DFT results

La2 Sb1 in I4/mmm, Ge_Sb, +1.6% equibiaxial strain parallel to (001), Ge doping level 25%
functional: PBEsol
length of lattice vector a: 4.646 Å
c: 17.51 Å
average distance from the dopant site to its 9 nearest neighbors: 3.272 Å
per-atom volume change ΔV/V0: -1.775 %

D019 Ti3Al, Ta_Ti, biaxial ε∥ = -2.25% on (0001), doping level 1/18
functional: PBEsol
length of lattice vector a: 5.555 Å
c: 4.670 Å
average distance from the dopant site to its 12 nearest neighbors: 2.814 Å
per-atom volume change ΔV/V0: 0.218 %

Bi2 Te3, S_Te (6-fold site) in a sheet, 1 out of 21
functional: PBE
length of lattice vector a: 4.406 Å
thickness t measured between outermost atomic centres: 7.611 Å
average distance from the dopant site to its 6 nearest neighbors: 3.130 Å
change in the in-plane area per atom: -0.770 %

Cu1 Mg1 O6 Zn4 in P3m1, Al_Zn (site 4 of 4), 8.33% Al doping
functional: PBE
length of lattice vector a: 3.275 Å
c: 15.79 Å
average distance from the dopant site to its 4 nearest neighbors: 1.816 Å
per-atom volume change ΔV/V0: -0.339 %

Ga4Al2P5As in Cm, Sn substituting for Ga (site 1 of 4), 12.5% Sn
functional: PBEsol
length of lattice vector a: 14.46 Å
lattice constant b: 3.933 Å
c: 9.260 Å
average distance from the dopant site to its 4 nearest neighbors: 2.557 Å
per-atom volume change ΔV/V0: 2.431 %

Ge1 Se2 Sn1 in Pmn2_1, Te_Se (next to 3 Sn), 1 out of 16
functional: rev-vdW-DF2
length of lattice vector a: 4.044 Å
lattice constant b: 11.33 Å
c: 4.500 Å
average distance from the dopant site to its 3 nearest neighbors: 2.967 Å
per-atom volume change ΔV/V0: 1.358 %

Al1 Cd1 In1 O4 in R3m, Cl_O (site 2 of 4), (0001) biaxial strain ε∥ = +1.5% (ordered-cell indexing), 6.25% Cl
functional: PBEsol
length of lattice vector a: 3.370 Å
c: 27.76 Å
mean dopant–nearest-neighbour distance: 2.289 Å
per-atom volume change ΔV/V0: 4.194 %

willemite-II Si3N4 in I-43d, Ce substituting for Si, 1 in 24
functional: PBEsol
length of lattice vector a: 6.520 Å
average distance from the dopant site to its 4 nearest neighbors: 2.153 Å
per-atom volume change ΔV/V0: 3.047 %

CuAu-ordered GaAlAs2 in P-4m2
functional: LDA
length of lattice vector a: 3.973 Å
c: 5.614 Å

Nb2SC MAX phase, N_C, 1 out of 8
functional: PBEsol
length of lattice vector a: 3.259 Å
c: 11.58 Å
average distance from the dopant site to its 6 nearest neighbors: 2.174 Å
per-atom volume change ΔV/V0: -0.200 %

As8 Ga1 In7 in Pmm2
functional: r²SCAN
length of lattice vector a: 4.282 Å
lattice constant b: 8.568 Å
c: 12.10 Å

Ge1 Pd1 Ti1 in P-62m
functional: PBEsol
length of lattice vector a: 6.554 Å
c: 3.689 Å
theoretical density: 8.238 g/cc
average nearest-neighbor distance: 2.550 Å
avg. distance from Pd to its 4 NNs: 2.486 Å
experiment: a = 6.603, c = 3.7 Å (X-ray diffraction)

Bi1 Na1 Y1 in I4/mmm, Mg_Bi, 25% Mg doping
functional: PBE
length of lattice vector a: 4.456 Å
c: 17.92 Å
average distance from the dopant site to its 9 nearest neighbors: 3.271 Å
per-atom volume change ΔV/V0: 0.429 %

orthorhombic PdGe
functional: PBEsol
length of lattice vector a: 5.765 Å
lattice constant b: 3.527 Å
c: 6.222 Å
theoretical density: 9.399 g/cc
average nearest-neighbor distance: 2.487 Å
avg. distance from Ge to its 8 NNs: 2.657 Å
experiment: a = 5.8, b = 3.5 Å (powder, X-ray diffraction, on the paper's own axes)

Ge1 O4 Si1 in Cmmm, Al_Si, 1-in-4 doping, with +1% equibiaxial strain parallel to (001), a {001} plane of the underlying tetragonal lattice
functional: PBEsol
length of lattice vector a: 6.145 Å
lattice constant b: 6.202 Å
c: 2.795 Å
average distance from the dopant site to its 6 nearest neighbors: 1.886 Å
per-atom volume change ΔV/V0: 1.089 %

Ni3 Ru1 in Pmmn
functional: PBEsol
length of lattice vector a: 4.103 Å
lattice constant b: 5.013 Å
c: 4.322 Å
theoretical density: 10.35 g/cc
average nearest-neighbor distance: 2.487 Å
min. internuclear distance: 2.484 Å